Benchmark for ScCuSn (P63mc)

Lattice constant c
- calculated, r²SCAN: 6.893 Å
- measured: 6.83 Å (powder and single-crystal XRD)

Lattice constant a
- calculated, r²SCAN: 4.379 Å
- measured: 4.388 Å (powder and single-crystal XRD)